Computed values

When monoclinic Ga2Ru3W (C2/m) is calculated with r²SCAN, the ratio of the density of states at the Fermi level to its mean on the emptier side is 0.12 and the mean density of states on the emptier side is 0.53 per eV per atom. When monoclinic Ge2Rh3V (P21/m) is calculated with r²SCAN, the net magnetic moment is 0.0 μB/atom. When monoclinic CaMgO8U2 (C2/m) is calculated with r²SCAN, the volume is 14 Å³/atom. When hexagonal AgLi2P (P63/mmc) is calculated with r²SCAN+rVV10, the density is 3.82 g/cm³, the energy above competing phases is 200 meV/atom, the cohesive energy is 2.84 eV/atom and the states at Fermi level is 0.12 per eV per atom. We ran r²SCAN+rVV10 on trigonal CuI2 (P-3m1) and found that its net magnetic moment is 0.3 μB/atom. We ran r²SCAN+rVV10 on hexagonal KNb3Te6 (P-62m) and found that its theoretical band gap is 0.0 eV. We ran r²SCAN on FeCrO3 (R-3) and found that its largest atomic moment is 3.77 μB, its magnetisation is 0.47 T and its lead of parallel spins over the best other order is -209 meV per magnetic atom. We ran G0W0 with spin-orbit coupling on Tl2BrCl (Fm-3m) and found that its theoretical band gap is 2.7 eV. We ran r²SCAN+rVV10 on tetragonal BeMg2N2 (I4/mmm) and found that its volume is 14 Å³/atom. When trigonal Cl6PdTc (P-31c) is calculated with r²SCAN+rVV10, the theoretical band gap is 1.3 eV. We ran GGA-PBE on monoclinic B2O6RbSb (Cc) and found that its theoretical least direct gap is 2.83 eV. When monoclinic Te3Ti5Tl (Cm) is calculated with GGA-PBEsol, the net magnetic moment is 0.0 μB/atom. When orthorhombic As2O3 (Fdd2) (gap: HSE06, wavelength: 589, thickness: 500) is calculated with r²SCAN+D4 with independent particles and HSE06's gap, at 589 nm, the refractive index at 589 nm, if that lies below the direct gap is 1.86 and the birefringence at 589 nm, if that lies below the direct gap is 0.117. When rhombohedral Au3CsP2Rb2 (R-3m) is calculated with r²SCAN+rVV10, the density is 6.88 g/cm³, the energy above competing phases is -14 meV/atom and the cohesive energy is 3.20 eV/atom. We ran diffusion Monte Carlo on cohesion (with LDA's fixed nodes, against r²SCAN+rVV10) on B6As (R-3m) and found that its correction by diffusion Monte Carlo to the cohesive energy is -0.22 eV per atom. We ran r²SCAN on Cs2Na2TiTe4 (P42/mcm) and found that its density is 3.71 g/cm³, its energy above competing phases is 3 meV/atom and its cohesive energy is 3.07 eV/atom. When orthorhombic BeCo3W2 (Cmcm) is calculated with r²SCAN, the largest atomic moment is 1.78 μB, the magnetisation is 0.93 T, the size of the spin polarisation at Fermi level is 39 % and the lead of parallel spins over the best other order is 42.5 meV per magnetic atom. We ran r²SCAN+rVV10 on tetragonal FeGa2Ge (P42/mnm) and found that its largest atomic moment is 1.09 μB, its magnetisation is 0.18 T, its size of the spin polarisation at Fermi level is 84 % and its lead of parallel spins over the best other order is 20 meV per magnetic atom. We ran GGA-PBE on Ba3InS4Cl (I4/mcm) and found that its volume is 29 Å³/atom. In experiments on Ba3InS4Cl (I4/mcm), the volume is 27.93 Å³/atom (296 K, diffraction). When MgAu2RhO4 (P2/m) is calculated with GGA-PBEsol, the density is 10.02 g/cm³ and the states at Fermi level is 0.70 per eV per atom. We ran r²SCAN+rVV10 on triclinic AgBr5Pt (P-1) and found that its net magnetic moment is 0.0 μB/atom. When monoclinic LiMnO4Ti (C2/c) is calculated with GGA-PBE, the formation energy is -2.4 eV/atom. We ran GGA-PBE on hexagonal NbS2 (P63/mmc) (ISPIN = 1) and found that its formation energy is -1.1 eV/atom. Measurements on NbS2 (phase not stated) find a formation enthalpy of -356 kJ/mol (298.15 K). We ran optB86b-vdW on YTi3Pt (P4/nmm) and found that its formation energy is -0.5 eV/atom. We ran HSE on K2ZnSe2 (Ibam) and found that its theoretical least direct gap is 3.30 eV. Experimentally, K2ZnSe2 (Ibam) has a band gap of 3.4 eV (powder, diffuse reflectance). When monoclinic OsPS (P21/c) is calculated with HSE, the theoretical band gap is 1.7 eV. When hexagonal Si (P6122) is calculated with LAK, the net magnetic moment is 0.0 μB/atom. When orthorhombic La2RhSn4 (Amm2) is calculated with r²SCAN, the net magnetic moment is 0.0 μB/atom. When LiAlS2 (Pna21) is calculated with r²SCAN+rVV10, the theoretical band gap is 4.7 eV. When MnP-type AsRh is calculated with r²SCAN, the formation energy is -0.5 eV/atom. When orthorhombic BrClHg (Pnma) is calculated with rev-vdW-DF2, the formation energy is -0.6 eV/atom. We ran r²SCAN on orthorhombic Ni2Si2TiV (Pmn21) and found that its net magnetic moment is 0.2 μB/atom.